DFT results

formula; space group; case; functional; remark; result; lab value
chalcopyrite CdGeAs2; -; -; HSE06; -; computed band gap 0.47 eV; band gap = 0.57 eV
Mg2Pt3Al; Cmmm; Li substituting for Mg (site 3 of 3), 1 in 12; BEEF-vdW; -; density of states within about 0.4 eV of the Fermi level 0.257 states/eV per atom; -
Ga2AlAsTe3 (010) surface; Cm, No. 8; 4.1 Å film; HSE03; -; computed band gap 2.39 eV; -
Mg2InN (11-20) surface; R-3m, No. 166; 8.0 Å film; optB88-vdW; -; work function 3.69 eV; -
SnGeSSe3; P21/m, No. 11; -; MACE-MPA-0+D3(BJ) (machine-learned potential); -; "shear modulus (Hill average) 18.38 GPa; Young's modulus (Hill average) 46.34 GPa; Poisson's ratio (Hill average) 0.261"; -
Sr3Al2Ge2 (010) surface; Immm, No. 71; 9.6 Å film; r²SCAN; -; density of states within about 0.2 eV of the Fermi level 0.474 states/eV per atom; -
K2CuSb; Cmcm; Sn substituting for Sb, 1 in 8; LDA; doubtful: the moment doesn't fit the electron count, so bands are partly filled on this k-mesh; "net spin moment of the cell 0.508 μB; largest spin moment on one atom 0.228 μB"; -
LaPd2SbP; P4/nmm; (100) surface, 8.9 Å film; PBEsol; -; work function 4.17 eV; -
YLuO3; R3c; -; PBEsol; -; volume 13.8 Å³ per atom; -
Sc3CoIn3Ge2; P-62m; -; LDA; doubtful: it includes the strain energy of another functional's geometry; formation energy -0.55 eV per atom; -
TaNbWSi6; Fmm2; (110) surface, 8.0 Å film; r²SCAN; -; surface energy 2.36 J/m²; -
Mn2CoAl; F-43m, No. 216; substitutional germanium on the manganese site (next to 4 Co and 4 Mn), 1 in 16; r2SCAN+rVV10; -; substitution energy -0.25 eV; -